Formula, Symmetry, Case, Functional, Remark, Theoretical E_gap [eV], experiment
OF2, I4_1/amd, pressure: 0.5 GPa, HSE06+D3(BJ), -, 5.57, -
Cd6SSe2Te3, Pmm2, -, r²SCANh, -, 1.50, -
Pd2Au3In3, P-62m, -, HSE06, -, 0.00, -
InAl3B2N6, P3m1, at 10 GPa, GLLB-SC, -, 2.01, -
Ba2SnZr3O9, P4/mmm, cell parameters taken from Pb2SnZr3O9, PBE0@PBE, -, 5.03, -
Ti3SnN, Cmcm, -, HISS, -, 0.00, -
ScCo2Ga4, I4/mmm, pressure: 8 GPa, MS0, -, 0.00, -
C15 ScNi2, -, -2% axial strain in the [001] direction, LDA, -, 0.00, -
Ti5Rh4Pt, P4/mmm, -, optB88-vdW, -, 0.00, -
Y2Ni3, Cmce, cell parameters taken from Sc2Ni3, OFR2, -, 0.00, -
Ge2H6O2S, Cmcm, -2.25% axial strain in the [010] direction, MS0, -, 3.59, -
Cu2CdSnSe4, Aem2, -, r²SCAN, -, 0.00, Cu2CdSnSe4 (I-42m): band gap = 0.9 eV
HfPdCuIn, F-43m, -, LAK, -, 0.00, -
Hf3Ti2S5Se5, Cm, -2% biaxial strain in the (010) plane, HISS, -, 0.88, -
double perovskite Cs2AgAsCl6, Fm-3m, -, HSE06, -, 2.00, -
MoF6, Pnma, +0.75% axial strain in the [001] direction, rev-vdW-DF2, -, 4.02, -
ordered In0.8Al0.2P0.8Sb0.2, Imm2, -, r²SCAN, -, 0.69, -
1T-NbTe2, -, -0.8% axial strain in the [11-20] direction, optB88-vdW, -, 0.00, "unstrained NbTe2 (C2/m): band gap = 0 eV (a metal, no gap)"
K2AgF3, P-3m1, -, GGA-PBEsol, -, 1.97, -
ordered RuMoSi1.5Ge0.5, P4mm, cell parameters taken from Co2Mo2Si3Ge, HSE06, -, 0.00, -
monoclinic GeAs, -, -, rev-vdW-DF2, doubtful: the gap is so narrow that the bands may be crossed or inverted, 0.09, "band gap = 0.8 eV (monoclinic layered, single crystal, 77 K, scanning tunnelling spectroscopy)"
C14H4O12, P-1, -, HSE06+D3(BJ), -, 3.14, -
Sn2CdS3, Cmmm, Amm2 atomic arrangement, GGA-PBEsol, -, 0.00, -
WMo2SnSe8, P3m1, on the lattice of WMo2VSe8, r²SCAN+D3(BJ), -, 0.00, -